First-principles data

PBE+D3(BJ) run on CdHgI4 (space group C2/m) finished: Voigt–Reuss–Hill shear modulus = 7.18 GPa, VRH-averaged elastic modulus E = 18.97 GPa, polycrystalline Poisson's ratio ν (Hill average) = 0.321
r2SCAN+rVV10 run on ZrNi3 (space group Pm-3m) finished: Voigt–Reuss–Hill shear modulus = 68.02 GPa, VRH-averaged elastic modulus E = 182.2 GPa, C11 = 274.0 GPa, C12 = 146.9 GPa, C44 = 71.19 GPa, polycrystalline Poisson's ratio ν (Hill average) = 0.340
PET-OMat-S (machine-learned potential) run on α-chromium finished: Voigt–Reuss–Hill shear modulus = 117.9 GPa, VRH-averaged elastic modulus E = 296.6 GPa, C11 = 418.7 GPa, C12 = 96.43 GPa, C44 = 95.51 GPa [expt.: shear modulus 115.3 GPa (bcc), Young's modulus 279.2 GPa (298 K), C11 350 GPa (single crystal, 300 K), C12 66 GPa (single crystal), C44 99 GPa (bcc, 298 K)]
PET-OMAD-S (machine-learned potential) run on ordered Cd0.5Zn0.5O (space group P3m1) finished: Voigt–Reuss–Hill shear modulus = 26.53 GPa, VRH-averaged elastic modulus E = 73.96 GPa, C11 = 145.5 GPa, C12 = 94.34 GPa, C13 = 92.54 GPa, C33 = 207.5 GPa
GFN1-xTB (tight binding) run on face-centered cubic titanium finished: Voigt–Reuss–Hill shear modulus = 60.70 GPa, VRH-averaged elastic modulus E = 160.7 GPa, C11 = 220.3 GPa, C12 = 117.5 GPa, C44 = 67.86 GPa, polycrystalline Poisson's ratio ν (Hill average) = 0.324 [expt.: Ti (P63/mmc): Young's modulus 115.7 GPa (293 K); Ti (hcp, P63/mmc): Poisson's ratio 0.33; Ti (α (hcp), P63/mmc): shear modulus 44 GPa (293 K)]
PET-OMat-S (machine-learned potential) run on Sc4Os2InAl (space group Pmmm) finished: Voigt–Reuss–Hill shear modulus = 53.96 GPa, VRH-averaged elastic modulus E = 137.3 GPa
MACE-MPA-0 (machine-learned potential) run on SnZnTe2 (space group R-3m) finished: Voigt–Reuss–Hill shear modulus = 15.98 GPa, VRH-averaged elastic modulus E = 42.91 GPa, C11 = 61.82 GPa, C12 = 37.32 GPa, C13 = 34.81 GPa, C33 = 73.60 GPa
PBE run on ordered In0.5Ga0.5Sb (space group P3m1) (remark: doubtful) finished: Voigt–Reuss–Hill shear modulus = 22.43 GPa, VRH-averaged elastic modulus E = 56.57 GPa, C11 = 71.34 GPa, C12 = 26.06 GPa, C13 = 18.53 GPa, C33 = 86.98 GPa